First-principles data

Compound  Space group  Case  Functional  Remark  Volume [A^3/atom]  experiment
TaCuGa2  P4/mmm  -  MS1  -  14.4  -
BaSr2NiO4  C2/c  -  r²SCAN+rVV10  -  16.2  -
AlBP2  P-4m2  (001) in-plane biaxial strain of -1%  PET-OMAD-S (machine-learned potential)  -  15.5  -
MnIn  P6/mmm  -  HSE12  -  23.2  -
RaS2  C2/c  (001) in-plane biaxial strain of -0.8%  r²SCAN  -  31.9  -
Ti6Ga2BC  C2/m  -  HSE12  -  14.2  -
Ti2Ni3Pd3  C222  -  GGA-PBEsol  doubtful: it relaxed to a cell whose proportions differ from the given one's by over 8%  13.0  -
CaCuP  P63/mmc  -  HISS  -  18.5  -
CsKAuSb  Ama2  -  GGA-PBEsol  -  37.0  -
V2MoRu  P4/mmm  -  vdW-DF2  -  14.8  -
Pd2AuCu2  C2/m  -  r²SCAN  -  14.1  -
Ti4ZrC4  I4/m  -  r²SCAN  -  11.9  -
Sr4Te3  R-3m  -1% uniaxial strain parallel to [11-20]  PET-MAD-S 1.6 (machine-learned potential)  -  41.7  -
VRuIrGa  F-43m  4.5 GPa  r²SCAN+rVV10  -  13.3  -
LaLuZrGa2  I-4m2  -  GGA-PBEsol  -  23.9  -
V2CuGa  Pmmm  -  PET-MAD-S 1.6 (machine-learned potential)  -  13.0  -
Sr2Au  Fm-3m  -  N12  -  37.5  -
InAl4P4As  R3m  -  MACE-MPA-0 (machine-learned potential)  -  22.3  -
FePd2Cu  P4/mmm  -1.5% uniaxial strain parallel to [001]  r²SCAN+rVV10  -  13.3  -
Cd2OS  P3m1  2 GPa  r²SCAN+D3(BJ)+SOC  -  19.7  -
Fr2CuAgTiTe4  C222  -  mBEEF  -  36.3  -
HfMoGe2  Imm2  -  HSE  -  18.0  -
CaLa2Te3  P-3m1  -  LDA  -  31.4  -
La7Tl  Fm-3m  -  SevenNet-0 (machine-learned potential)  -  34.9  -
RuCoAl  Cmcm  (001) in-plane biaxial strain of +1.6%  GGA-PBEsol  -  12.8  -
Be2Mg2Se3Te  R3m  -1% uniaxial strain parallel to [1-100]  r²SCAN  -  23.0  -
In2TeSe  P-6m2  -  LDA  -  30.7  -
chalcopyrite silver gallium diselenide  -  -  WC  -  24.5  volume = 24.26 Å³/atom (diffraction)
K2SrZn2S4  C2/m  -  MACE-MPA-0 (machine-learned potential)  -  26.3  -
TaPt2  Cmcm  +1.5% uniaxial strain parallel to [100]  GGA-PBEsol  -  15.9  unstrained TaPt2 (Cmcm): volume = 15.90 Å³/atom (diffraction)
BaPt5  P6/mmm  -  r²SCAN  -  19.4  -
CsKRb2Li4Te4  I4mm  (001) in-plane biaxial strain of +1.5%  r²SCAN  -  33.4  -